PrAl₂₂O₃₄ (P1) by r2SCAN -> shear modulus μ 73 GPa, E 189 GPa
Ca₁₆LaMo₁₅O₄₈ (P1) by r²SCAN+U -> shear modulus μ 78 GPa, E 202 GPa
AgRhS₂ (R3m) by r²SCAN+D4 -> shear modulus μ 32 GPa, E 87 GPa
ordered Hf₀.₅Zr₀.₅Ge₂ (Amm2) by PBEsol -> shear modulus μ 78 GPa, E 193 GPa
rock-salt HfN (Fm-3m) by r2SCAN -> shear modulus μ 164 GPa, E 413 GPa; vs experiment: shear modulus = 202 GPa (cubic), Young's modulus = 530 GPa (fcc)
CuTa₂Te₄ (Pm) by r2SCAN -> shear modulus μ 34 GPa, E 87 GPa
MoN (P6₃/mmc) by r2SCAN -> shear modulus μ 227 GPa, E 567 GPa; vs experiment: MoN (P63mc): shear modulus = 190 GPa (ultrasonic sound velocities)
Hg₃BeS₄ (I4̄2m) by r²SCAN+rVV10 -> shear modulus μ 21 GPa, E 57 GPa
MnCo (Pm3̄m) by r2SCAN -> shear modulus μ 119 GPa, E 299 GPa
SrMg11Pt (C2/m) by r2SCAN -> shear modulus μ 20 GPa, E 53 GPa
CaZrP₂ (R3̄m) by r2SCAN -> shear modulus μ 59 GPa, E 144 GPa
K₃Ag₂ (C2/c) by r2SCAN -> shear modulus μ 5 GPa, E 13 GPa